First-principles data

According to PET-OMat-S+D3(BJ) (machine-learned potential), HgBr2 in P-3m1 has a volume of 29.9 A^3/atom. Experimentally, HgBr2 (Cmc21) has a volume of 32.73 Å³/atom (diffraction).
According to r²SCAN, monoclinic Zr$_4$AsS$_5$ in C2/m has a volume of 21.7 A^3/atom.
According to PET-OMat-S (machine-learned potential), orthorhombic IrNi$_3$Pd$_2$ in Amm2 has a volume of 13.2 A^3/atom.
At the PET-OMat-S (machine-learned potential) level, ZnHfN2 in P3m1 shows a volume of 12.3 A^3/atom.